Calculated properties

compound, space group, system, theory, remark, calculated band gap [eV], measured
CdHgSSe, Pmm2, +3.6% biaxial strain in the (001) plane, HSE06, -, 0.73, -
InGaS2, P-6m2, -, HSEsol, -, 1.76, -
cubic Ag2O, Pn-3m, -, HSE06, -, 1.23, band gap = 1.46 eV
SrC₂N₂O₂, C2/c, -, HSE06@PBE, -, 6.65, -
GeBi₄Te₇, P3̄m1, shear strain of +2.25% between the [112̄0] and [11̄00] directions, LDA, -, 0.36, "unstrained GeBi4Te7 (P-3m1): band gap = 0.21 eV (powder, temperature dependence of resistivity in the intrinsic region)"
TiMo₃S₆Se₂, -, "sheet, under an in-plane biaxial strain of +2%", HSE06, "doubtful: the step to a band edge, which was taken from another method's bands, may not hold here", 0.45, -
AuAsPF, P3m1, constrained to the AuSbPF lattice, PBE+D3(BJ), -, 0.00, -
Ga₂AlN₃, P3m1, +1.6% [0001] uniaxial strain, r2SCAN, -, 2.83, "Ga2AlN3 (alloy, P63mc): band gap = 4.09 eV (film, photoluminescence peak)"
Cu2SbBr, R-3m, -, PBE, -, 0.00, -
Co4Al3Si, R3, -, PBE, -, 0.00, -
CaCo₂S₄, Fd3̄m, -, WC, -, 0.80, -
MgCd₂SeTe₂, P3m1, -, LDA, -, 0.68, -
SnWS₃Se, P3m1, ε_biax = +2% in the (0001) plane, LDA, -, 0.00, -
HfMoTe₄, -, "sheet, constrained to the TiMoTe₄ lattice", HSE06, -, 0.00, -
BaCa₃, Fm3̄m, -, PBEsol, -, 0.00, -
In₈SeSTe₆, Cmm2, "ε = +3% along [010], all other strain components zero", HSE06, -, 0.49, -
ZrS, P4/nmm, "+2% biaxial strain in the (100) plane, other dimensions held", PBEsol, -, 0.00, "unstrained ZrS (NaCl type, Fm-3m): band gap = 0 eV (a metal, no gap)"
TiCoCu2, Pmmm, -, WC, -, 0.00, -
ZrTiO4, I-4m2, -, SCAN, -, 2.59, "ZrTiO4 (alloy, Pbcn): band gap = 3.65 eV (diffuse reflectance at room temperature)"
LaScO₃, P3m1, -, LDA, -, 3.38, LaScO3 (Pnma): band gap = 6.0 eV (onset of optical conductivity)
CdZrO₃, R3c, +3% [11̄00] uniaxial strain, optB88-vdW, -, 2.58, -
alpha-Al₂O₃, -, -, AM05, -, 5.80, band gap = 9.0 eV (sapphire)
GeF₂, P2₁2₁2₁, ε_biax = -1% in the (100) plane, HSE06@PBE, -, 5.18, -
ZrSSe, -, sheet, HSE06@PBE, -, 1.48, -